Simulation summary

Within PBE+D3(BJ), the Bi_Zr defect in Ti2ZrS6 in P-3m1 (substitution level 1/4) is found to have a length of lattice vector a of 3.496 Å, a doped-site bond distance d_avg, averaged over the 6 nearest neighbours of 2.656 Å and a lattice volume change on a per-atom basis of 1.695 %.
Within PBE, Ga substituting for Si (site 5 of 5) in HfSi5N8 in Pm (1 in 15) is found to have a length of lattice vector a of 7.929 Å, a length of lattice vector b of 3.019 Å, a lattice constant c of 7.890 Å, a doped-site bond distance d_avg, averaged over the 4 nearest neighbours of 1.899 Å and a lattice volume change on a per-atom basis of 1.702 %.
La substituting for Sr in SrCa5 in C2/m (1 in 6) was studied in PBE, where its length of lattice vector a equals 6.841 Å, its length of lattice vector b equals 11.88 Å, its lattice constant c equals 6.833 Å, its doped-site bond distance d_avg, averaged over the 12 nearest neighbours equals 3.898 Å and its lattice volume change on a per-atom basis equals -0.999 %.
A vanadium substitutional on Cr in CrB4 (chromium tetraboride) in Immm (with 25% vanadium) was studied in PBEsol, where its length of lattice vector a equals 2.837 Å, its length of lattice vector b equals 4.742 Å, its lattice constant c equals 5.492 Å, its doped-site bond distance d_avg, averaged over the 12 nearest neighbours equals 2.172 Å and its lattice volume change on a per-atom basis equals 1.466 %.
ordered AlAs0.75Sb0.25 in R3m was studied in PBE, where its length of lattice vector a equals 4.141 Å and its lattice constant c equals 40.64 Å.
Within r2SCAN, LuAl3 in P6_3/mmc is found to have a length of lattice vector a of 6.087 Å and a lattice constant c of 4.580 Å.
Within PBE, cubic perovskite cesium cadmium fluoride in Pm-3m is found to have a length of lattice vector a of 4.547 Å. Measurements on CsCdF3 (Pm-3m) find a = 4.467 Å (cubic perovskite, 300 K, synchrotron powder x-ray diffraction).
ordered K0.8Na0.2Cl in C2/m was studied in PBE, where its length of lattice vector a equals 14.61 Å, its length of lattice vector b equals 4.391 Å, its lattice constant c equals 10.80 Å, its density equals 1.964 g/cm3, its average nearest-neighbour interatomic distance equals 3.051 Å and its conventional unit cell angle β equals 119.5 degrees.